Computed values

When As3 Mg2 P1 Si2 (C2) is calculated with PET-OMAD-S (machine-learned potential), the transverse speed of sound in a polycrystal is 2.837 km/s and the elastic Debye temperature is 334.1 K. When tungsten digermanide (I4/mmm) ([110] axis strained uniaxially by +1%) is calculated with PET-MAD-S 1.6 (machine-learned potential), the volume is 15.1 Å³ per atom. We ran PBEsol on CdHg3STe3 (Amm2) (+1.6% biaxial strain in the (001) plane) (remark: doubtful: the gap is so narrow that the bands may be crossed or inverted) and found that its calculated smallest direct gap is 0.038 eV. We ran rigid-ion Morse (force field) on zirconium orthogermanate (I4_1/a) (remark: without LO-TO splitting) and found that its highest zone-center phonon is 904 cm⁻¹. In the lab, ZrGeO4 (I41/a) shows a highest zone-centre phonon of 802 cm⁻¹ (powder, Raman spectroscopy). We ran PBEsol on Cu2 In1 Y2 (Immm) (at the lattice parameters of Y2Ir2In) and found that its electron-phonon coupling constant λ is 0.439 and its electrons' mean free path at 300 K is 4.137 nm. When LaYCu2O4 (P-3m1) (1 + 1 superlattice) is calculated with SevenNet-l3i5 (machine-learned potential), the bulk modulus is 107 GPa. When Hg3 Mg1 Se4 (Pm-3m) is calculated with PET-OMat-S (machine-learned potential), the volume is 23.8 Å³ per atom. We ran PET-OMat-S (machine-learned potential) on Ag4 Cu1 In3 (P-6m2) and found that its bulk modulus is 60 GPa. When Ba2CdBiAs (Cmc21) is calculated with r2SCAN+SOC, the energy of mixing from Ba2CdBi2 and Ba2CdAs2 in the Cmc21 structure is 1.700 meV/atom. We ran PBEsol+SOC on Ir1 Lu2 Ni3 (R-3m) and found that its calculated band gap is 0.00 eV. We ran PBEsol on monocalcium gallate (P2_1/m) and found that its lowest optical phonon at the zone centre (negative if imaginary) is 121.3 cm⁻¹, its mean electronic relative permittivity is 3.925 and its long-wavelength refractive index (mean over directions) is 1.981. Experiment gives CaGa2O4 (phase not stated) a refractive index of 1.751 (at 589 nm, least principal value). We ran r2SCAN on Si1 Ti1 Zn2 (P4/mmm) (biaxially strained by +1% in the (001) plane) and found that its lowest optical phonon at the zone centre (negative if imaginary) is 153.9 cm⁻¹. When strontium trisulfide (Pc) is calculated with r2SCAN, the mean electronic relative permittivity is 4.886 and the long-wavelength refractive index (mean over directions) is 2.211. When AlB2-type TaB2 (P6/mmm) is calculated with BEEF-vdW, the volume is 9.2 Å³ per atom. Experiment gives it a volume of 8.81 Å³/atom (diffraction). When In4 S1 Se3 (R3m) is calculated with optB86b-vdW (remark: doubtful: it includes the strain energy of another functional's geometry), the formation energy is -0.51 eV per atom. When MgCd2Zn3Te6 (P3m1) is calculated with mBEEF, the volume is 31.8 Å³ per atom. We ran MACE-MPA-0 (machine-learned potential) on Ca1 Hf1 O6 Sc2 (R-3) and found that its formation energy is -3.57 eV per atom. When Ag2 Li1 Nb1 S4 (P-42m) is calculated with optB88-vdW, the hole mass (harmonic mean over directions) is 0.872 m_e. We ran rigid-ion Morse (force field) on thortveitite-type scandium digermanate (C2/m) (+1.5% (100) biaxial strain, out-of-plane dimension fixed) and found that its lowest optical phonon at the zone centre (negative if imaginary) is 128.6 cm⁻¹. When As1 Ga2 In2 Sb3 (Pmm2) is calculated with vdW-DF2, the volume is 34.6 Å³ per atom. We ran rVV10 on Al2 In2 N1 P3 (Pmm2) (remark: without LO-TO splitting) and found that its highest zone-center phonon is 613 cm⁻¹. We ran optB88-vdW on corundum divanadium trioxide (R-3c) (biaxially strained by +2% in the (11-20) plane) and found that its density of states within about 0.2 eV of the Fermi level is 0.311 states/eV per atom, its spin polarisation near the Fermi level is 18.80 % and its largest spin moment on one atom is 1.037 μB. In the lab, unstrained V2O3 (R-3c) shows an ordered moment of 1.2 μB (for V). We ran PBEsol on Ni1 Pd2 (I4/mmm) ([001] axis strained uniaxially by +3%) and found that its volume is 13.4 Å³ per atom. When tetragonal AISe is calculated with WC (remark: without LO-TO splitting), the highest zone-center phonon is 207 cm⁻¹. Experiment gives it a highest zone-centre phonon of 219 cm⁻¹ (single crystal, polarised far-infrared reflectivity at room temperature). When Mo3 Ti1 (Immm) is calculated with EAM (force field), the volume is 16.0 Å³ per atom. When silver monoiodide (Fm-3m) is calculated with r2SCAN, the shear modulus (Hill average) is 11.85 GPa, the Young's modulus (Hill average) is 32.30 GPa, the elastic constant C11 is 57.54 GPa, the elastic constant C12 is 29.88 GPa, the elastic constant C44 is 10.69 GPa and the highest zone-centre vibration of the computed cell is 102.4 cm⁻¹. In experiments on AgI (wurtzite, P63mc), the shear modulus is 4.39 GPa (298 K, Hill average of measured single-crystal constants, ultrasonic pulse). In experiments on AgI (β, P63mc), the Young's modulus is 12 GPa. We ran PET-OMat-S (machine-learned potential) on Br1 Cl4 Cs2 I1 Te1 (I4mm) and found that its formation energy is -1.37 eV per atom. When La2P (I41/amd) is calculated with r2SCAN, the formation energy is -1.10 eV per atom. When Ge1 La4 P1 (P4/mmm) is calculated with SCAN, the density of states within about 0.2 eV of the Fermi level is 0.701 states/eV per atom. When Al4 As4 Ga1 N1 (I-4) is calculated with PET-OMAD-S (machine-learned potential), the formation energy is -0.52 eV per atom. When germanium-II is calculated with LDA, the calculated band gap is 0.00 eV. When Al1 Cu1 Mg2 S4 (I-4) is calculated with r2SCAN, the lowest optical phonon at the zone centre (negative if imaginary) is 94.93 cm⁻¹.